Calculated properties

We ran revPBE on B1 CsBr and found that its V/N is 50.4 Å3/atom.

When Ti2Hf3Nb2C7 (No. 44) (+0.75% biaxial strain parallel to (001)) is calculated with MACE-MPA-0 (machine-learned potential), the V/N is 11.7 Å3/atom.

When ZrS2 (No. 29) (uniaxial [100] strain of -0.75%) is calculated with r²SCAN, the V/N is 20.2 Å3/atom.

We ran PBE on MnSi2 (No. 139) and found that its V/N is 11.8 Å3/atom.

We ran PBEsol on ordered In1.5Ga0.5O3 (No. 155) and found that its V/N is 12.0 Å3/atom.

We ran PET-OMat-S (machine-learned potential) on YAl4BN6 (P3m1) and found that its V/N is 11.0 Å3/atom.

When GeSSe (No. 156) is calculated with rev-vdW-DF2, the V/N is 21.7 Å3/atom.

When Sr2ZrTiO6 (I4/m) is calculated with PBE, the V/N is 13.2 Å3/atom.

When TiMo (Cmmm) (+0.5% biaxial strain in the (001) plane) is calculated with EAM (force field) (remark: doubtful: it relaxed to a cell whose proportions differ from the given one's by over 8%), the V/N is 16.6 Å3/atom.

We ran Stillinger-Weber (force field) on CdHg2S3 (P3m1) and found that its V/N is 25.0 Å3/atom.

We ran PBE on ZrTi3O8 (Cm) (-2% biaxial strain in the (100) plane) and found that its V/N is 12.6 Å3/atom.

When MgZn2O3 (P3m1) (+3% biaxial strain in the (0001) plane) is calculated with rigid-ion Morse (force field), the V/N is 11.6 Å3/atom.

We ran bond-order (force field) on zinc-blende CdTe (+1.2% biaxial strain parallel to (001)) and found that its V/N is 34.4 Å3/atom. In the lab, unstrained CdTe (F-43m) shows a volume of 34.01 Å³/atom (diffraction).

When BaAs2 (No. 191) is calculated with TPSS, the V/N is 28.6 Å3/atom. In the lab, BaAs2 (Pc) shows a volume of 28.99 Å³/atom (diffraction).

When Sm2VFeO6 (No. 14) is calculated with PBE+U, the V/N is 12.1 Å3/atom.

When Li2GeTeO6 (No. 146) (-1% biaxial strain parallel to (0001)) is calculated with PBE, the V/N is 9.7 Å3/atom.

When In6AlAs4Sb3 (No. 44) is calculated with LDA, the V/N is 29.3 Å3/atom.

When Se (No. 152) (+3% biaxial strain parallel to (0001)) is calculated with PBE+D3(BJ), the V/N is 25.5 Å3/atom. In experiments on unstrained Se (P3221), the volume is 27.10 Å³/atom (diffraction).

When Li4CaN2 (No. 141) (-1.2% biaxial strain parallel to (001)) is calculated with SevenNet-l3i5 (machine-learned potential), the V/N is 12.8 Å3/atom.

When In3AlAs4 (P3m1) is calculated with SevenNet-l3i5+D3(BJ) (machine-learned potential), the V/N is 27.1 Å3/atom.

We ran PET-MAD-S 1.6+D3(BJ) (machine-learned potential) on BiSbSeTe2 (R3m) and found that its V/N is 31.7 Å3/atom.

We ran SevenNet-l3i5 (machine-learned potential) on ScInSi2O7 (No. 5) and found that its V/N is 12.1 Å3/atom.

When Co2AlPb2 (P-3m1) is calculated with PBE, the V/N is 20.0 Å3/atom.

When ordered Cd0.5Hg0.5Te (No. 156) is calculated with SevenNet-0 (machine-learned potential), the V/N is 36.7 Å3/atom.